{"compound": "Pu3RbCs2F12", "space_group": "R-3m", "method": "r2SCAN+U", "calculated least direct gap [eV]": 2.02, "calculated band gap with spin-orbit coupling [eV]": 1.57}
{"compound": "Sr4BiO13P3", "space_group": "P21/m", "method": "r2SCAN", "electrons per atom (filled shells, O 2p)": 5.1, "band centre from the valence band top (filled shells, O 2p) [eV]": -2.80}
{"compound": "C8H5BrN2S", "space_group": "P-1", "method": "HSE06", "calculated least direct gap [eV]": 3.32, "calculated band gap with spin-orbit coupling [eV]": 3.28}
{"compound": "Ga2AgLiSe4", "space_group": "I-4", "method": "r2SCAN", "calculated least direct gap [eV]": 1.78, "measured": "Li0.5Ag0.5GaSe2 (alloy, I-42d): band gap = 2.2 eV"}
{"compound": "calcium zirconium trioxide", "space_group": "I4/mcm", "method": "r2SCAN", "energy above hull [meV/atom]": 73, "cohesive energy [eV/atom]": 6.78, "density [g/cm³]": 4.52, "measured": "CaZrO3 (perovskite type, Pnma): density = 4.621 g/cm³ (X-ray cell volume)"}
{"compound": "tribarium tungstate", "space_group": "Fm-3m", "method": "r2SCAN", "remark": "elastically unstable", "density [g/cm³]": 6.62}
{"compound": "Ir4YB4", "space_group": "P42/n", "method": "r2SCAN", "volume [Å³/atom]": 12.7}
{"compound": "Ba5Sb", "space_group": "C2/m", "method": "r2SCAN", "net magnetic moment [μB/atom]": 0.05}